DFT results

Q: What does DFT (PBE) give for stannous fluoride (SnF2) [No. 92] (+1.6% [100] uniaxial strain)?
A: The density ρ is 4.316 g/cc, the longest Sn bond length in the first coordination shell is 2.371 angstrom and the average Poisson strain is -0.528 %.
When unstrained SnF2 (monoclinic, C2/c) is measured, the density is 4.87 g/cm³ (293 K).

Q: What does WC give for Co2Ni2GeSi3 [No. 6]?
A: The atomic volume is 12.1 Å³ per atom.

Q: What does PBE+D3(BJ) give for Ga2SeS [No. 186] (biaxial ε∥ = -0.75%, (0001) plane) (remark: doubtful)?
A: The electron band mass is 0.44 mₑ.

Task: estimate the DFT (PBEsol) result for Li2ZrMoO6 [No. 146] (at 2.5 GPa).
Answer: directionally averaged hole effective mass (harmonic mean) 2.009 mₑ

Q: What does DFT-LDA give for lanthanum yttrium oxide (LaYO3) [No. 156] (biaxial ε∥ = +4.5%, (10-10) plane) (remark: doubtful)?
A: The directionally averaged hole effective mass (harmonic mean) is 1.639 mₑ.

Q: What does DFT (PBE) give for 3C-aluminum nitride?
A: The ΔE relative to the WZ phase is 21.44 meV per atom.

Q: What does LAK give for a 2D sheet of SrBiTe2F?
A: The electron band mass is 0.11 mₑ.

Q: What does DFT (PBEsol) give for Al2CS [No. 156] (biaxial ε∥ = -2.4%, (11-20) plane)?
A: The electron band mass is 0.37 mₑ.

Q: What does DFT-LDA give for Sn2GeSi7 [Imm2]?
A: The atomic volume is 22.1 Å³ per atom.

Q: What does RPBE give for HfZrCrN3 [No. 156]?
A: The magnetization M is 0.36 μB/atom.

Task: estimate the PET-OMat-S (machine-learned potential) result for Ta2NbP3 [No. 164] (remark: without LO-TO splitting).
Answer: ω_max(Γ) 359 1/cm

Q: What does PBE+D3 give for Cu2SnF6 [No. 162]?
A: The magnetization M is 0.03 μB/atom.

Task: estimate the MACE-MPA-0 (machine-learned potential) result for Ir4SiGe3 [No. 8].
Answer: bulk modulus 169 GPa

Task: estimate the PBE+U result for Cu2GaScO4 [No. 164].
Answer: directionally averaged hole effective mass (harmonic mean) 2.255 mₑ

Q: What does DFT (PBEsol) give for TaNbO5 [No. 10]?
A: The shortest O–neighbor distance in the first coordination shell is 1.805 angstrom and the longest O bond length in the first coordination shell is 1.922 angstrom.

Q: What does GW (G₀W₀@LDA) give for calcium iodide (CaI2) [No. 136]?
A: The calculated minimum direct band gap is 5.597 eV.

Task: estimate the PBE+D4 result for Ga4Al3N4As3 [No. 8].
Answer: electronic density of states near the Fermi level (within about 0.4 eV) 0.060 states/eV per atom

Task: estimate the MACE-MPA-0+D3(BJ) (machine-learned potential) result for Zr5S9Se [No. 156].
Answer: atomic volume 22.4 Å³ per atom

Q: What does r2SCAN meta-GGA give for SnWO5 [No. 107] (remark: doubtful: it includes the strain energy of another functional's geometry)?
A: The formation energy is -1.86 eV/atom.

Q: What does SevenNet-0 (machine-learned potential) give for RuCoSi4 [No. 123]?
A: The second-order elastic constant C11 is 136.9 GPa, the second-order elastic constant C12 is 166.0 GPa, the second-order elastic constant C13 is 162.6 GPa, the second-order elastic constant C33 is 256.8 GPa and the second-order elastic constant C44 is 37.04 GPa.

Task: estimate the DFT (PBEsol) result for barium aluminum tantalate (Ba2AlTaO6) [No. 123] (remark: doubtful).
Answer: electron band mass 0.41 mₑ

Task: estimate the DFT (PBE) result for LaOs2Si2 [No. 139].
Answer: c-axis resistivity scaling figure of merit (ρ0λ) 9.708 10⁻¹⁶ Ω m²

Task: estimate the DFT (PBE) result for niobium nitride (NbN) [No. 109].
Answer: bulk modulus 314 GPa
Experiment gives NbN (hexagonal epsilon-NbN, P63/mmc) a bulk modulus of 373.3 GPa (ceramic, 300 K, ultrasonic interferometry).

Q: What does PET-OMat-S (machine-learned potential) give for Ta3CN2 [No. 38] (biaxial ε∥ = -1.2%, (001) plane)?
A: The atomic volume is 11.6 Å³ per atom.